Compound  Space group  Case  observed  Theory  Remark  Volume [Å³ per atom]
Zr4AlGe  P-6m2  -  -  PET-OMAD-S (machine-learned potential)  -  19.4
NbO2  P6_3/mmc  -  NbO2 (I41/a): volume 11.72 Å³/atom (diffraction)  PBE+D3(BJ)  -  12.3
KLaSn2O6  P4/mmm  at 2.5 GPa  -  DFT (PBEsol)  -  13.2
TaWO4  P-6m2  +0.75% biaxial strain in the (0001) plane  -  rVV10  -  12.3
rock-salt InTe  -  at 2 GPa  InTe (Fm-3m) at ambient pressure: volume 29.22 Å³/atom (diffraction)  PBE+D3(BJ)  -  28.2
In2Al2AsSb3  Imm2  at 2 GPa  -  PET-OMat-S (machine-learned potential)  -  24.6
Sb4SeTe5  P1  +1% biaxial strain in the (100) plane  -  PBE+D3(BJ)  doubtful: it relaxed to a cell whose proportions differ from the given one's by over 8%  31.0
Ga3P2Sb  P3m1  -  -  PET-OMAD-S+D3(BJ) (machine-learned potential)  -  22.0
Ca2Au3Sb3O8  R32  -  -  DFT (PBE)  -  15.3
HfTa2CN2  P-3m1  -  -  MACE-MPA-0 (machine-learned potential)  -  11.2
ZrVTe8  P422  -  -  DFT (PBE)  -  31.5
2H-WSe2  -  -3.6% biaxial strain in the (0001) plane  unstrained WSe2 (P63/mmc): volume 20.26 Å³/atom (diffraction)  GFN1-xTB (tight binding)  -  17.7
Hf2VTiO8  P-4m2  -  -  PET-OMat-S (machine-learned potential)  -  10.6
LaPb2TaO6  R-3  -  -  SevenNet-l3i5+D3(BJ) (machine-learned potential)  -  15.5
Cs4RhAuC4  P-3m1  -  -  DFT (PBE)  -  30.2
NbN  P6_3mc  -  NbN (Fm-3m): volume 10.50 Å³/atom (diffraction)  DFT (PBE)  -  13.2
Hg2Zn3SeTe4  Imm2  -3% biaxial strain in the (001) plane  -  DFT-LDA  -  27.7
WMoS4  P-6m2  -  -  optB88-vdW  -  18.4
Cd3F2Br2Cl2  Fmmm  -  -  CHGNet 0.3.0 (machine-learned potential)  -  30.2
Ge3Si3N8  R3  -  -  DFT (PBEsol)  -  10.5
WMoO6  P4mm  at 1.5 GPa  -  MACE-MPA-0 (machine-learned potential)  -  14.4
Y2Sc3GaN6  Cm  -  -  DFT (PBE)  -  12.4
PbSi4CGe4  R3m  -  -  GFN1-xTB (tight binding)  -  21.7
GaAl2PAs2  P3m1  at 1 GPa  -  r2SCAN meta-GGA  -  21.8